{"formula": "NdPt3", "sg": "Pm-3m", "case": "(111) surface, 4.7 Å film", "xc": "PBEsol", "remark": "doubtful", "average DOS within approximately ±0.2 eV of the Fermi level [states/eV per atom]": 1.699, "electron spin polarization in an energy window around E_F [%]": 46.54}
{"formula": "Ga2TeSe", "case": "neutral Se-on-Ga antisite (next to 1 Ga and 3 Te) in a sheet, 64-atom cell", "xc": "PBE+D3", "total spin magnetic moment of the cell [μ_B]": 1, "maximum local spin moment [μ_B]": 0.342}
{"formula": "MgZnSe2", "sg": "P63mc", "case": "Na substituting for Mg, under +1.2% of biaxial strain in the (0001) plane (on the ordered crystal's own axes), 1 in 8", "xc": "PBE", "remark": "doubtful: the moment doesn't fit the electron count, so bands are partly filled on this k-mesh", "total spin magnetic moment of the cell [μ_B]": 0.880, "maximum local spin moment [μ_B]": 0.143}
{"formula": "P-AuBr", "case": "two-dimensional (2D) nanosheet, thickness of 2 layers", "xc": "HSE06@PBE", "calculated direct band gap [eV]": 2.636}
{"formula": "SnO2", "sg": "P-3m1, trigonal", "case": "two-dimensional (2D) nanosheet, thickness of 3 layers", "xc": "r2SCAN+D3(BJ)", "calculated band gap [eV]": 2.6, "experimental value": "bulk SnO2 (rutile, P42/mnm): band gap = 3.8 eV (powder, UV-vis-NIR diffuse reflectance)"}
{"formula": "TaNb3Se8", "sg": "P3m1, trigonal", "case": "neutral Se self-interstitial, 36-atom host supercell, chemical potentials taken from the elemental phases", "xc": "PBE+D3(BJ)", "formation energy E_f [eV]": 1.5}
{"formula": "ZrTiSi2N4O2", "sg": "P1, triclinic", "xc": "MACE-MPA-0+D3(BJ) (machine-learned potential)", "bulk modulus B_0 [GPa]": 94}
{"formula": "Pt2SSe2Te", "sg": "Pm, monoclinic", "case": "neutral vacancy on the Se sublattice (site 1 of 2), 24-atom host supercell, chemical potentials taken from the elemental phases", "xc": "rev-vdW-DF2", "remark": "doubtful: it includes the strain energy of another functional's geometry", "formation energy E_f [eV]": 1.9}
{"formula": "PtNiSi2", "sg": "Pmn2_1, orthorhombic", "xc": "PET-OMat-S (machine-learned potential)", "E_form [eV atom⁻¹]": -0.6}
{"formula": "MnNi2Si", "case": "(110) film, about 8 Å thick, with Be for the outermost Mn", "xc": "PBE", "net magnetization [μB/atom]": 0.5}
{"formula": "trigonal BaSi2", "case": "Sr atom occupying a Ba lattice site, 1/9 substitution", "xc": "PBE", "ΔE_sub [eV]": 0.1}
{"formula": "BaI2", "sg": "P31m, trigonal", "case": "neutral vacancy on the Ba sublattice (site 1 of 2), 27-site supercell", "xc": "r2SCAN", "total spin magnetic moment of the cell [μ_B]": 2, "maximum local spin moment [μ_B]": 0.185}